crystal  symmetry  case  theory  remark  result  experimental value
Pt2Ni3Cu  P2/m  (001) surface, 18.7 Å film  DFT (PBEsol)  -  average DOS within approximately ±0.2 eV of the Fermi level 1.769 states/eV per atom  -
tetragonal zirconium oxide  -  (100)-oriented surface, d_slab = 5.4 Å  DFT (PBEsol)  -  ionization energy 5.0 eV  -
wurtzite SiGe  P63mc  -  MS2  doubtful: it includes the strain energy of another functional's geometry  E_form 0.1 eV per atom  -
Fe6PtNi  Fm-3m  neutral Fe-on-Ni antisite defect, 32-atom host supercell, chemical potentials taken from the elemental phases  DFT (r2SCAN)  doubtful: it includes the strain energy of another functional's geometry  formation energy 0.3 eV  -
RuPd2NiGe2  P4/nmm  -  DFT (PBE)  -  calculated band gap 0.0 eV  -
Ga2S2Te  I41md  neutral interstitial Li atom, 30-atom host supercell, chemical potentials taken from the elemental phases  PET-OMat-S (machine-learned potential)  -  formation energy -1.3 eV  -
La2O2Se (lanthanum oxyselenide)  P-3m1  neutral O vacancy defect, 30-atom host supercell, chemical potentials taken from the elemental phases  DFT (PBEsol)  -  formation energy 6.4 eV  -
Na2LiRh3O6  C2/m  (010)-oriented surface, d_slab = 14.1 Å  revPBE  -  electron affinity χ 3.2 eV  -
Fe2PtNi9  P4/mmm  -  MACE-MPA-0 (machine-learned potential)  -  bulk elastic modulus 212 GPa  -
Zr3CN2  Immm  -  PET-MAD-S 1.6 (machine-learned potential)  -  bulk elastic modulus 215 GPa  -
ordered MgSn0.5Ge0.5O3  R3  neutral Mg vacancy defect (site 2 of 2), supercell of 40 atoms  DFT (PBEsol)  -  total magnetization of the cell 2 μB; largest single-site spin moment (m_max) 0.271 μB  -
4H-zinc(II) selenide  -  (10-10)-oriented surface, d_slab = 10.3 Å  DFT (r2SCAN)  -  mean distance to the closest neighbouring atom 2.386 Å; film thickness measured between the outermost atomic centers 9.742 Å; smallest interatomic separation 2.289 Å  -
CdHgSeTe  P3m1  (11-20) surface, 9.1 Å film  DFT (PBE)  -  surface energy per unit area 0.1 J/m²  -
Ti2CrN3  C2/m  -  DFT-LDA  -  average DOS within approximately ±0.4 eV of the Fermi level 0.452 states/eV per atom; spin polarization around the Fermi energy -2.83 %; largest single-site spin moment (m_max) 1.760 μB  -
ordered CuGa0.5Al0.5O2  P-3m1  -  SevenNet-l3i5 (machine-learned potential)  -  bulk elastic modulus 164 GPa  -
BaSn3  P63/mmc  neutral interstitial N atom, supercell of 24 atoms  DFT (PBEsol)  -  largest host-atom relaxation distance 0.397 Å  -
ordered MgZnSn0.5Si0.5O4  Imm2  -  MACE-MPA-0 (machine-learned potential)  -  bulk elastic modulus 155 GPa  -
Nb2CN  Imm2  -  PET-OMAD-S (machine-learned potential)  -  cell volume per atom 11 A^3/atom  -
Cd2HgZn2S5  R3m  -  r2SCAN+rVV10  doubtful: it includes the strain energy of another functional's geometry  E_form -0.8 eV per atom  -
Si2CGe  R3m  neutral C-on-Ge antisite defect (site 1 of 2), supercell of 32 atoms  DFT-LDA  -  average DOS within approximately ±0.4 eV of the Fermi level 0.200 states/eV per atom  -
ordered HfSn0.25Ge0.25Si0.5O4  P-4m2  neutral O vacancy defect (site 2 of 4), supercell of 24 atoms  DFT (PBEsol)  -  largest host-atom relaxation distance 0.494 Å  -
TiGe2O6  C2  (001)-oriented surface, d_slab = 5.9 Å  DFT (PBE)  -  ionization energy 7.8 eV  -
moganite (silicon dioxide)  -  (001)-oriented surface, d_slab = 13.7 Å  DFT-LDA  -  electron affinity χ 5.0 eV  SiO2 (amorphous): electron affinity 0.9 eV (300 K, approximate)
orthorhombic GeS  Pnma  sheet, 3 layers  DFT (r2SCAN)  -  ionization energy 5.1 eV  GeS (orthorhombic (GeS-type, Pnma)): ionisation energy 5.7 eV (photoemission)